DFT results

r²SCAN+rVV10 gives dyscrasite (Ag<sub>3</sub>Sb) in Pmm2, #25 (-2% [001] uniaxial strain) a theoretical VBM–CBM gap of 0.0 eV. In experiments on unstrained Ag3Sb (phase not stated), the band gap is 0 eV (metallic, no gap).
LDA (VWN) predicts that Ni<sub>5</sub>Pt in P2/m, #10 has a D(E) averaged from about 0.2 eV below to about 0.2 eV above E<sub>F</sub> of 1.773 states/eV per atom, a DOS spin polarization near E<sub>F</sub> of -72.95 % and a highest spin magnetic moment among all atomic sites of 0.718 μB.
revPBE predicts that Ga<sub>3</sub>PAsSb in Imm2, #44 has a V/N of 25 A^3/atom.
GGA-PBE gives Hf<sub>2</sub>Ti<sub>4</sub>CN in P-3m1, #164 a formation energy of -0.7 eV/atom.
WC predicts that D03 AlCu<sub>3</sub> has a D(E) averaged from about 0.2 eV below to about 0.2 eV above E<sub>F</sub> of 0.273 states/eV per atom and an average Fermi velocity of 11.69 10⁵ m/s.
DFT-LDA gives NbWS2Te2 in P-6m2 (+3.6% shear strain between [11-20] and [1-100]) a D(E) averaged from about 0.2 eV below to about 0.2 eV above E<sub>F</sub> of 0.621 states/eV per atom.
GGA-PBE predicts that Pt2Al3 in P-3m1 has a product of resistivity and electron mean free path along the c direction of 27.71 10⁻¹⁶ Ω m².
PET-MAD-S 1.6 (machine-learned potential) gives SnGe<sub>4</sub>Se<sub>2</sub>Te<sub>3</sub> in Cm, #8 a V/N of 27 A^3/atom.
GGA-PBEsol predicts that Ge5HfN8 in R-3m has an effective mass of electrons of 0.17 m_0.
r²SCAN+rVV10 predicts that Ni<sub>3</sub>PtTi<sub>4</sub>Si<sub>4</sub> in Pm, #6 (+1.2% (001) biaxial strain) (remark: doubtful: the average over energy may be far from the value at the Fermi level itself, and can even change the other way) has a D(E) averaged from about 0.4 eV below to about 0.4 eV above E<sub>F</sub> of 0.473 states/eV per atom.
r2SCAN meta-GGA predicts that BiLa<sub>2</sub>FeO<sub>6</sub> in R-3, #148 (-1.6% [1-100] uniaxial strain) has a V/N of 14 A^3/atom.
HSEsol predicts that rock-salt GeS in Fm-3m (remark: doubtful: the step to a band edge, which was taken from another method's bands, may not hold here) has a theoretical VBM–CBM gap of 0.0 eV. When GeS (Pnma) is measured, the band gap is 1.8 eV (300 K).
LAK gives a sheet of SnGePCl (+2.25% biaxial strain in its plane) an electron affinity of 4.4 eV.
r2SCAN meta-GGA predicts that Ag in Fm-3m, #225 has an average Fermi velocity of 14.66 10⁵ m/s, a Voigt–Reuss–Hill shear modulus of 30.46 GPa, an isotropic Young's modulus in the Voigt–Reuss–Hill (VRH) scheme of 83.36 GPa, an elastic stiffness constant C<sub>11</sub> of 126.9 GPa, an elastic stiffness constant C<sub>12</sub> of 94.58 GPa and an elastic stiffness constant C<sub>44</sub> of 46.54 GPa. Experimentally, it has a shear modulus of 30.3 GPa (293 K, isotropic aggregate), a Young's modulus of 75.8 GPa (fcc), a C11 of 124 GPa (single crystal, 300 K), a C12 of 92 GPa (cubic, single crystal, 298 K, adiabatic) and a C44 of 43.7 GPa (single crystal).
PBE0@PBE predicts that B1 MgO (+2.4% (001) biaxial strain) has a theoretical VBM–CBM gap of 6.5 eV. Experiment gives unstrained MgO (rock-salt, Fm-3m) a band gap of 7.8 eV (approximate).
PET-OMAD-S (machine-learned potential) predicts that Al<sub>2</sub>NiTa in I4/mmm, #139 (under 3 GPa) (remark: doubtful: it relaxed to a cell whose proportions differ from the given one's by over 8%) has a V/N of 14 A^3/atom.
DFT-LDA gives Zr<sub>3</sub>HfO<sub>8</sub> in Amm2, #38 (-1.5% (001) biaxial strain) a theoretical VBM–CBM gap of 4.1 eV.
GGA-PBEsol predicts that NiO in Fm-3m, #225 (remark: not the ground state; doubtful; without LO-TO splitting) has an ω<sub>max</sub>(Γ) of 338 1/cm. Experiment gives NiO (Fm-3m) a highest zone-centre phonon of 399 cm⁻¹ (at room temperature, by infrared reflectivity, on a single crystal).
PBE+D3(BJ) gives MoW<sub>3</sub>Se<sub>3</sub>Te<sub>5</sub> in Pm, #6 (-0.8% [010] uniaxial strain) a D(E) averaged from about 0.4 eV below to about 0.4 eV above E<sub>F</sub> of 0.301 states/eV per atom, an energy relative to the unstrained structure of 0.488 meV/atom and a σ (uniaxial, tension positive) of -0.886 GPa.
SevenNet-l3i5+D3(BJ) (machine-learned potential) gives 3R-MoSSe in R3m, #160 (+3% [11-20] uniaxial strain) (remark: without LO-TO splitting) an ω<sub>max</sub>(Γ) of 412 1/cm. Experimentally, MoSSe (Janus 2H-type monolayer, P3m1) has a highest zone-centre phonon of 444 cm⁻¹ (monolayer, 10 K, Raman).
MACE-MPA-0 (machine-learned potential) predicts that W4GeSi7 in Amm2 has a lowest zone-centre optic mode frequency (negative when imaginary) of 108.9 1/cm.
DFT-LDA gives LaCo<sub>3</sub>B in Pm-3m, #221 a crystal density of 8.841 g/cm^3, a mean NN distance of 2.135 Å, a lattice parameter a of 3.943 Å and an average Co-site bond length (2 nearest neighbors) of 1.972 Å.
PET-OMat-S (machine-learned potential) gives NaCl-type CuO (keeping the NiO lattice) a polycrystalline longitudinal elastic wave velocity v<sub>l</sub> of 5.051 km s⁻¹, a polycrystalline transverse sound velocity of 1.361 km s⁻¹ and a Θ<sub>D</sub> (elastic) of 218.8 K. In the lab, unstrained CuO (C2/c) shows a Debye temperature of 390 K (calorimetric, low-temperature heat capacity).
HSE06@PBE predicts that Mo<sub>2</sub>S<sub>3</sub>Te in P3m1, #156 has a theoretical VBM–CBM gap of 0.8 eV.